First-principles data

r2SCAN meta-GGA predicts that Al₂ZnFe₃ [C2/m, No. 12] has a total magnetic moment per atom of 0.00 Bohr magnetons per atom.
r²SCAN+rVV10 predicts that cesium triiodogermanate [R3m, No. 160] has an ε(0) of 17.0.
r2SCAN meta-GGA gives Sb2O2Te [Fmm2] a volume per atom of 22.9 Å^3/atom.
r²SCAN+rVV10 gives cubic rubidium hexaiodostannate(IV) a volume per atom of 42.3 Å^3/atom. In experiments on Rb2SnI6 (Fm-3m), the volume is 43.36 Å³/atom (diffraction).
r2SCAN meta-GGA gives L12 FePt3 [Pm-3m] a vF (rms) of 3.70 10⁵ m/s.
r²SCAN+rVV10 gives CuPbSeF [P4/nmm, No. 129] a volume per atom of 18.1 Å^3/atom.
r²SCAN+rVV10 predicts that RhRbP [P4/nmm, No. 129] has an E_f of -0.70 eV per atom.
derived from perturbation theory for the dielectric response (r²SCAN) gives Pb₂PoTe [P4/mmm, No. 123] a largest principal refractive index of 5.39 and an average Pb BEC of 6.21 e.